Calculated properties

Crystal & Space group & Method & a-axis lattice constant [Å] & Unit-cell parameter b [Å] & Lattice parameter c [Å] & Density ρ [g cm⁻³] & Average nearest-neighbour interatomic distance [Å] & Lattice angle β of the conventional cell [deg] & lab value \\
\hline
rubidium iron selenide RbFeSe2 & C2/c & DFT (PBEsol) & 7.383 & 11.87 & 5.451 & 4.479 & 2.598 & 111.7 & a = 7.476, b = 12.1, c = 5.666 Å (295 K, powder X-ray diffraction, on the paper's own axes) \\